ScZrN$_2$ (R$\bar{3}$m, #166) / PBEsol / volume per atom 11 Å3/atom
TiNb2Mn3 (P4/mmm), +1% uniaxial strain along [100] / SevenNet-l3i5 (machine-learned potential) (remark: without LO-TO splitting) / ω$_{max}$(Γ) 292 cm-1
Ba$_2$SrNa (Cmmm, #65) / r2SCAN / bulk resistivity at room temperature 50 uOhm cm
TaVMo$_2$ (Cmmm, #65) / PBEsol / volume per atom 15 Å3/atom
Cd$_4$Bi$_6$O$_{13}$ (Amm2, #38) / LDA / hole conductivity effective mass (directional harmonic mean) 1.521 m_0
CaLaRhPt (Amm2, #38), at the lattice parameters of CaLaRhNi / MACE-MPA-0 (machine-learned potential) (remark: without LO-TO splitting) / ω$_{max}$(Γ) 188 cm-1
Cd$_3$SnSeTe$_3$ (P4/mmm, #123) / PBEsol / second-order elastic constant C$_{33}$ 113.6 GPa / second-order elastic constant C$_{44}$ 20.14 GPa / Poisson's ratio (Voigt–Reuss–Hill average) 0.310 / longitudinal wave velocity of the polycrystalline aggregate 3.510 km s⁻¹ / isotropic aggregate V$_S$ 1.842 km s⁻¹ / Debye temperature from elastic wave velocities 204.9 K
TaWMo$_4$ (Cmmm, #65), -3% biaxial strain parallel to (010), zero out-of-plane strain / HSE06 (remark: without LO-TO splitting) / ω$_{max}$(Γ) 311 cm-1
NaBa4CuC2O10 (I-42m), at 12 GPa / DD-RSH-CAM / calculated E$_{gap}$ 5.4 eV
ordered CoSi$_{0.5}$Ge$_{1.5}$ (Pn$\bar{3}$m, #224) / PET-OMAD-S (machine-learned potential) / B$_0$ 153 GPa
In3GaPSb3 (Pm), +1.5% shear strain between [001] and [010] / HSE06 / total energy per atom referenced to zero strain 0.699 meV per atom / τ 0.446 GPa
Ba$_2$SrMg (P4/mmm, #123) / HSE12s / DOS within ~0.2 eV of E$_F$ 1.183 states/eV per atom / mean magnitude of the group velocity on the Fermi surface 2.022 10⁵ m/s
Sr4OSe3 (R-3m) / r2SCAN (remark: doubtful: differences from other cells or methods may come from unequal k-meshes, smearings or other settings) / orientationally averaged electronic relative permittivity ε$_r$,∞ 4.605
In$_2$B$_4$As$_3$Bi$_3$ (P3m1, #156), at the lattice parameters of In$_2$B$_4$As$_3$Sb$_3$ / mBEEF / DOS within ~0.4 eV of E$_F$ 0.044 states/eV per atom
AgCu (P4/mmm, #123) / EAM (force field) (remark: without LO-TO splitting) / ω$_{max}$(Γ) 208 cm-1
cubic antiperovskite Ca$_3$GeO (Pm$\bar{3}$m, #221), -0.75% [001] uniaxial strain / PBEsol / lowest optical phonon frequency at Γ (imaginary shown as negative) 104.1 cm-1
HfMoSn$_2$S$_8$ (C2/m, #12) / PBEsol+DMFT / highest long-lived on-site d-electron moment in the paramagnetic (PM) phase 1.192 μ_B / max. d-shell μ$_{inst}$ 2.050 μ_B
Na$_2$LiInBr$_6$ (R3, #146) / LDA / hole conductivity effective mass (directional harmonic mean) 1.339 m_0
CoPt (Pmma, #51) / r2SCAN (remark: not the ground state) / volume per atom 13 Å3/atom [measured: CoPt (P4/mmm): volume 13.34 Å³/atom (diffraction)]
SrGaSb (P3m1) / r2SCAN / electron band mass 0.28 m_0
Y$_2$RuSi (Amm2, #38) / HISS / calculated E$_{gap}$ 0.0 eV
HfGe2 (Cmcm), +1% uniaxial strain along [001] / HSE06 / calculated E$_{gap}$ 0.0 eV [measured: unstrained HfGe2 (Cmcm): band gap 0 eV (a metal, no gap)]
ScZrRuCo (P4mm, #99), (100)-plane biaxial strain: +1.2% / PBEsol / lowest optical phonon frequency at Γ (imaginary shown as negative) 115.8 cm-1
chalcopyrite copper indium sulfide (I$\bar{4}$2d, #122) / PET-OMat-S (machine-learned potential) / volume per atom 22 Å3/atom [measured: volume 21.04 Å³/atom (diffraction)]
In$_3$GaP$_2$As$_2$ (P3m1, #156) / PBEsol0 / calculated min. direct gap 1.332 eV
Be$_2$SnGeP$_2$As$_2$ (C2, #5) / PBEsol / formation energy from the elements -0.2 eV atom⁻¹
Ba$_2$RuInO$_6$ (Fm$\bar{3}$m, #225), (111)-plane biaxial strain: +0.5% / r2SCAN+D3(BJ)-ATM (remark: not the ground state) / net magnetization 0.3 μB per atom
bismuth telluride (P2$_1$/m, #11) / r2SCAN / calculated min. direct gap 1.240 eV [measured: Bi2Te3 (R-3m): smallest direct gap 0.18 eV]
MnCo (Pmma, #51), (001)-plane biaxial strain: +1% / HSEsol / lowest optical phonon frequency at Γ (imaginary shown as negative) 164.2 cm-1
CaSc$_2$Au$_3$ (P4/mmm, #123), at the lattice parameters of CaY$_2$Au$_3$ / SCAN+rVV10 / DOS within ~0.2 eV of E$_F$ 0.646 states/eV per atom
K2MgZnF6 (Fm-3m) / PET-MAD-S 1.6 (machine-learned potential) / volume per atom 13 Å3/atom
ordered Hf$_{0.5}$Zr$_{0.5}$Mo (P4/mmm, #123) / PET-OMAD-S (machine-learned potential) / second-order elastic constant C$_{44}$ 25.05 GPa / Poisson's ratio (Voigt–Reuss–Hill average) 0.409 / longitudinal wave velocity of the polycrystalline aggregate 4.097 km s⁻¹ / isotropic aggregate V$_S$ 1.607 km s⁻¹ / Debye temperature from elastic wave velocities 207.6 K